First-principles data

Calculations on CsCl2 [I4/mmm] (-1.5% uniaxial strain along [100]) with AM05 yield a computed lowest direct bandgap of 2.728 eV.
With HSE06+D3(BJ), we obtain for r-BS [R-3m] a computed lowest direct bandgap of 4.267 eV.
Calculations on BaSiSe3 [C2/m] with r²SCANh yield a computed lowest direct bandgap of 3.364 eV.
With PBEsol+D3(BJ), we obtain for B4PAsSb2 [Pmm2] a computed lowest direct bandgap of 0.311 eV.
With r²SCAN+D3(BJ), we obtain for 1T-hafnium disulphide [P-3m1] (at 1 GPa) a computed lowest direct bandgap of 2.147 eV.
With GW (G0W0@r²SCAN), we obtain for SnClI [Pnma] a computed lowest direct bandgap of 3.578 eV.
Calculations on BN (boron nitride) [Fmm2] (+1.8% shear strain between [001] and [010]) with hybrid DFT (HSE06) yield a computed lowest direct bandgap of 5.937 eV. When BN (hexagonal (h-BN), P63/mmc) is measured, the smallest direct gap is 6.4 eV (film, 300 K, photocurrent spectroscopy).
Calculations on YTeI [Pmmn] with DD-r²SCANH yield a computed lowest direct bandgap of 2.691 eV.
With DFT (LDA), we obtain for Cl [P21/c] a computed lowest direct bandgap of 1.657 eV.
Calculations on wurtzite beryllia [P63mc] (-2% biaxial strain in the (10-10) plane) with PBEsol+D3 yield a computed lowest direct bandgap of 7.773 eV. Experiment gives unstrained BeO (P63mc) a band gap of 10.5 eV.
Calculations on CsCa4As3 [P4/mmm] with evGW0@r²SCAN yield a computed lowest direct bandgap of 1.804 eV.
Calculations on LiBa4AgC2O10 [I-42m] with DFT (PBEsol) yield a computed lowest direct bandgap of 1.761 eV.